{"compound": "IrRuY", "space_group": "Imma", "system": "biaxially strained by -1.5% in the (001) plane", "method": "r2SCAN", "lattice constant a [Å]": 5.084, "lattice constant b [Å]": 5.322, "lattice constant c [Å]": 7.789, "density [g/cm³]": 12.05, "mean distance to the nearest neighbour [Å]": 2.743, "shortest distance from Ir to its first shell of neighbours [Å]": 2.661}
{"compound": "AlCInTi₂", "space_group": "P4/mmm", "system": "keeping the Sc₂InAlC lattice", "method": "vdW-DF-cx", "calculated band gap [eV]": 0.00}
{"compound": "Mg2CdZnSe4", "space_group": "Amm2", "method": "r2SCAN", "remark": "without LO-TO splitting", "highest zone-center phonon [cm⁻¹]": 302}
{"compound": "Sr3Sc2O5S", "space_group": "P4/mmm", "system": "+0.75% biaxial strain in the (001) plane", "method": "HSE06", "calculated band gap [eV]": 4.69}
{"compound": "1T-tantalum disulphide", "method": "vdW-DF3-opt1", "lowest optical phonon at the zone centre (negative if imaginary) [cm⁻¹]": 220.9}
{"compound": "Sn2TiTe6", "space_group": "R-3", "method": "rVV10", "remark": "doubtful: it relaxed to a cell whose proportions differ from the given one's by over 8%", "volume [Å³ per atom]": 31.7}
{"compound": "HfGeO4", "space_group": "Cmmm", "method": "mBJ", "calculated smallest direct gap [eV]": 3.513}
{"compound": "BiLi₂O₄Sb", "space_group": "P2/m", "method": "r2SCAN", "hole mass (harmonic mean over directions) [m_e]": 1.133}
{"compound": "LaPPt", "space_group": "P6̄m2", "method": "HSE06", "density of states within about 0.2 eV of the Fermi level [states/eV per atom]": 0.266, "mean Fermi velocity [10⁵ m/s]": 3.711, "shear modulus (Hill average) [GPa]": 56.49, "Young's modulus (Hill average) [GPa]": 147.1, "elastic constant C11 [GPa]": 232.4, "elastic constant C12 [GPa]": 118.3}
{"compound": "AlPtSr", "space_group": "P6̄2m", "method": "BLYP", "remark": "doubtful: it includes the strain energy of another functional's geometry", "formation energy [eV per atom]": -0.96}
{"compound": "AlGa₂InN₆Sc₂", "space_group": "Pm", "method": "r2SCAN+D3(BJ)-ATM", "formation energy [eV per atom]": -0.98}
{"compound": "AuKPRb", "space_group": "P2₁/m", "method": "PBEsol+D3(BJ)", "volume [Å³ per atom]": 26.6}
{"compound": "Ag₃KRb₂Sb₂", "space_group": "R3̄m", "method": "HLE16", "hole mass (harmonic mean over directions) [m_e]": 1.135}
{"compound": "tetragonal silicon(IV) sulfide", "system": "biaxially strained by +1.6% in the (110) plane", "method": "SOGGA11", "volume [Å³ per atom]": 27.0, "measured": "unstrained SiS2 (I-42d): volume 21.34 Å³/atom (diffraction)"}
{"compound": "CuGa₂LiO₄", "space_group": "P6̄m2", "method": "HSE06", "formation energy [eV per atom]": -1.65}
{"compound": "LaAuSeTe", "space_group": "R-3m", "method": "optB88-vdW", "remark": "doubtful: it includes the strain energy of another functional's geometry", "formation energy [eV per atom]": -1.16}
{"compound": "CoCu₄Mg₂Pt", "space_group": "I4/mmm", "method": "SevenNet-l3i5 (machine-learned potential)", "remark": "not the ground state", "formation energy [eV per atom]": -0.14}
{"compound": "ordered Mg₀.₇₅Cd₀.₂₅S", "space_group": "P4̄3m", "system": "-1.5% uniaxial strain parallel to [001]", "method": "PBEsol", "energy relative to the unstrained cell [meV/atom]": 0.454, "uniaxial stress, positive in tension [GPa]": -0.389}
{"compound": "Cu₇Ge", "space_group": "Fm3̄m", "method": "HSE12s", "lowest optical phonon at the zone centre (negative if imaginary) [cm⁻¹]": 94.61}
{"compound": "Mo3WO8", "space_group": "Pm-3m", "method": "r2SCAN", "remark": "doubtful: the cell and its end members may not have kept one structure", "energy of mixing from MoO2 and WO2 in the Fm-3m structure [meV/atom]": -64.47}
{"compound": "VS2", "space_group": "R3m", "system": "-2.4% uniaxial strain along [1-100]", "method": "HSE06+D3(BJ)", "magnetic moment [μB per atom]": 0.33}
{"compound": "HgMg₂STe₂", "space_group": "Imm2", "method": "LDA", "volume [Å³ per atom]": 29.0}
{"compound": "Br₂FLa", "space_group": "P6₃/mmc", "system": "+1.5% uniaxial strain parallel to [112̄0]", "method": "HSE06+BSE", "remark": "doubtful", "binding energy of the lowest direct exciton [eV]": 1.044, "energy of the lowest bright exciton [eV]": 4.146, "refractive index at 589 nm with excitons": 1.979}
{"compound": "Mg₃BN₃ (magnesium boronitride)", "space_group": "P4/mmm", "system": "biaxially strained by -1.6% in the (001) plane", "method": "MS0", "calculated smallest direct gap [eV]": 1.069}
{"compound": "HfO₆PtSr₂", "space_group": "C2/m", "system": "biaxially strained by +3% in the (001) plane", "method": "HSE06", "calculated band gap [eV]": 3.33}
{"compound": "alpha-Bi₂O₅Se", "system": "biaxially strained by +4.5% in the (001) plane", "method": "r2SCAN+D3(BJ)", "energy relative to the unstrained cell [meV/atom]": 13.97, "mean in-plane stress, positive in tension [GPa]": 2.684}
{"compound": "Te (tellurium)", "space_group": "P3₁21", "system": "+1% uniaxial strain parallel to [0001]", "method": "r2SCAN", "energy relative to the unstrained cell [meV/atom]": 0.445, "uniaxial stress, positive in tension [GPa]": 0.394}
{"compound": "Al3In3P4As2", "space_group": "P3m1", "method": "PET-OMAD-S (machine-learned potential)", "volume [Å³ per atom]": 23.7}
{"compound": "IrNaS₂", "space_group": "P3̄m1", "method": "LDA (VWN)", "hole mass (harmonic mean over directions) [m_e]": 0.882}
{"compound": "ordered Ca₃Mg₀.₅Cd₁.₅Al", "space_group": "I4mm", "method": "r2SCAN", "density [g/cm³]": 3.298, "mean distance to the nearest neighbour [Å]": 3.268, "lattice constant a [Å]": 5.368, "lattice constant c [Å]": 22.92, "mean distance from Mg to its 14 nearest neighbours [Å]": 3.547, "mean distance from Cd to its 14 nearest neighbours [Å]": 3.526}
{"compound": "O₅P₂Rb₂S", "space_group": "Imm2", "method": "PBEsol", "density [g/cm³]": 2.761, "mean distance to the nearest neighbour [Å]": 1.911, "lattice constant a [Å]": 6.405, "lattice constant b [Å]": 8.302, "mean distance from the Rb site to its first shell of neighbours [Å]": 3.478}
{"compound": "Sb₂Sc₃Te", "space_group": "Immm", "method": "PET-OMat-S (machine-learned potential)", "volume [Å³ per atom]": 25.6}